First-principles data

## ScAlN2 [Cm]
DFT-LDA results
theoretical minimum vertical band gap: 2.325 eV

## Na4MgTe2Cl2 [I4/mmm], -1.5% uniaxial strain along [110]
DFT (PBE) results
min. optical phonon freq. at Γ (imag. as negative): -38.34 cm⁻¹

## Ga3AlP4 [Pmm2, #25], +3.38% shear deformation between [100] and [010]
DFT (PBEsol) results
min. optical phonon freq. at Γ (imag. as negative): 89.38 cm⁻¹
average ε_∞: 10.06
long-wavelength refractive index n_∞ averaged over polarisation directions: 3.172

## BaSi (barium monosilicide) [Cmcm, #63]
r2SCAN meta-GGA results
mass per unit volume: 4.344 g cm⁻³
average nearest-neighbor distance ⟨d_NN⟩: 2.957 Å
length of lattice vector a: 5.069 Å
b-axis length: 12.02 Å
unit-cell parameter c: 4.150 Å
average distance from the Ba site to its 7 nearest neighbors: 3.465 Å
measured: density = 4.433 g/cm³ (X-ray), a = 5.028, b = 11.929, c = 4.131 Å (diffraction, on the paper's own axes)

## Eu2GeSe4 [P21, #4]
PBE+U results
formation enthalpy: -1.5 eV atom⁻¹

## Li2CuO2 (lithium cuprate) [Imm2, #44]
PBE+D3(BJ) results
remark: doubtful: it includes the strain energy of another functional's geometry
ΔE relative to the Immm configuration: 207.8 meV/atom

## ScNbO4 (scandium niobate) [I-4m2, #119]
r2SCAN+rVV10 results
remark: doubtful: it includes the strain energy of another functional's geometry
formation enthalpy: -3.4 eV atom⁻¹

## NiAuMg2 [P4/mmm, #123]
revPBE results
average DOS within approximately ±0.2 eV of the Fermi level: 0.448 states/eV per atom
⟨v_F⟩: 6.681 10⁵ m/s

## Y4CdAs4S [R3m], -1% uniaxial strain along [0001]
DFT (PBE) results
electron band mass: 0.35 m_0

## Sn3STe2 [I4/mmm]
DFT (PBEsol) results
mass per unit volume: 6.198 g cm⁻³
average nearest-neighbor distance ⟨d_NN⟩: 2.952 Å
length of lattice vector a: 4.341 Å
unit-cell parameter c: 18.29 Å
average distance from the Sn site to its 6 nearest neighbors: 3.069 Å

## monoclinic HfO2 [P21/c], -2.25% biaxial strain in the (001) plane
r2SCAN meta-GGA results
electron band mass: 1.41 m_0

## HfV4C2N3 [R3m, #160], at p = 8 GPa
r2SCAN+rVV10 results
average DOS within approximately ±0.2 eV of the Fermi level: 0.575 states/eV per atom